| Crystal | Space group | Functional | Shear modulus [GPa] | Tensile modulus [GPa] | observed |
|---|---|---|---|---|---|
| HgCdO2 | No. 12 | r2SCAN | 14 | 39 | - |
| ScHfSn | No. 194 | r2SCAN | 49 | 126 | - |
| Ba24Sr11TiO36 | No. 1 | r2SCAN | 39 | 100 | - |
| NiMo6Te8 | P1 | r2SCAN+rVV10 | 28 | 71 | - |
| AuSiP | No. 160 | r2SCAN | 43 | 110 | - |
| SrNi2Pt3 | No. 191 | r2SCAN | 77 | 197 | - |
| CsTbS2 | No. 194 | r2SCAN+rVV10 | 28 | 71 | - |
| NbTeSe | No. 11 | r2SCAN+rVV10 | 22 | 55 | - |
| BaRu3O9 | No. 11 | r2SCAN | 74 | 183 | - |
| moganite-type aluminum phosphate | - | r2SCAN | 24 | 53 | AlPO4 (α-quartz type, P3121): shear modulus 33.02 GPa (298 K, Hill average from single-crystal constants, ultrasonic pulse) |
| GaSiO3 | No. 162 | r2SCAN+rVV10 | 79 | 203 | - |
| Ta6W | No. 148 | PBEsol | 75 | 203 | - |
| Ca3La2Ag3CrF18 | No. 1 | r2SCAN | 29 | 76 | - |
| D019 Fe3Ga | - | PBEsol | 77 | 199 | - |
| sodium perrhenate | No. 88 | r2SCAN | 16 | 41 | - |
| Ca2CdN2 | I4/mmm | r2SCAN | 47 | 118 | - |
| Ba3Fe2O6 | No. 14 | r2SCAN | 20 | 54 | - |
| Y3MnNi8 | No. 160 | r2SCAN | 55 | 146 | - |
| AgFe2Cl6 | No. 5 | r2SCAN+U+rVV10 | 6 | 17 | - |
| AgCu8B8C31N32 | No. 8 | r2SCAN | 7 | 21 | - |
| Ca6PbO8 | No. 225 | r2SCAN | 65 | 162 | - |
| Sc2CoGe2 | No. 12 | r2SCAN | 69 | 171 | - |
| wurtzite-derived manganese germanium nitride | - | r2SCAN | 76 | 198 | - |
| ZrNF | R-3m | r2SCAN | 73 | 193 | - |
| TaMnIr2 | No. 225 | r2SCAN | 75 | 205 | - |
| TiReB | No. 63 | r2SCAN | 198 | 483 | - |
| Ga3AsSe3 | No. 8 | r2SCAN+rVV10 | 29 | 72 | - |
| KVMoO6 | No. 62 | r2SCAN | 24 | 60 | - |
| NdGaO3 | Pnma | r2SCAN | 90 | 232 | shear modulus 92.4 GPa (77 K, ultrasonic elastic constants) |
| sodium triniobate | No. 14 | r2SCAN | 57 | 144 | - |
| Rb5YO4 | No. 61 | r2SCAN | 10 | 27 | - |
| Bi3AuO6 | No. 10 | r2SCAN | 31 | 83 | - |